CrS [C2/c] by PBE+D3 (remark: D3 may have made this false) => spin contribution to the Cr magnetic moment 3.03 μ_B; vs lab value: ordered moment 3.4 μB (for Cr, 77 K)
B1 MgS by PBEsol => lattice parameter a 5.185 Å; vs lab value: a = 5.19 Å (cF8)
antifluorite Be2B by revPBE+D3 => shear modulus (isotropic average) 123 GPa, polycrystalline elastic modulus E 295 GPa, polycrystalline Poisson's ratio ν 0.195, elastic tensor component C11 286 GPa, elastic tensor component C12 98.4 GPa, elastic tensor component C13 98.4 GPa; vs lab value: shear modulus 123 GPa (ceramic, ultrasonic velocity)
ZnSnSb2 [I-42d] by PBE => formation energy per atom -0.1 eV/atom
Bi3O4Cl [C2/c] by optB88-vdW => calculated electronic band gap 2.3 eV; vs lab value: optical gap 2.79 eV (powder, indirect)
cubic NiSe2 by HSE06 (remark: in its own antiferromagnetic order) => net magnetization 0.0 μB per atom
CsTa3O6(SeO3)2 [P-3m1] by BLYP => cell volume per atom 17 Å3/atom; vs lab value: volume 15.47 Å³/atom (293 K, diffraction)
rock-salt AgBr [Fm-3m] by PBE => vL 2.83 km/s, transverse elastic wave velocity 1.17 km/s, T_Debye 135 K; vs lab value: longitudinal speed of sound 3.06 km/s (low temperature, LA phonon velocity near zone centre), Debye temperature 150 K
Nb3Au [Pm-3n] by PBE => cell volume per atom 18 Å3/atom; vs lab value: volume 17.56 Å³/atom (diffraction)
α-MnMoO4 [C2/m] by vdW-DF3-opt2 => cell volume per atom 14 Å3/atom; vs lab value: volume 14.23 Å³/atom (diffraction)
Cs2ZnSn3Se8 [P212121], on the r2SCAN+rVV10 structure by B3LYP (remark: it relaxed far from the starting structure) => calculated lowest direct bandgap 2.31 eV; vs lab value: band gap 2.12 eV (orthorhombic)
CaSnSiO5 [C2/c] by BEEF-vdW, Reuss's bound, as under hydrostatic pressure => K0 103 GPa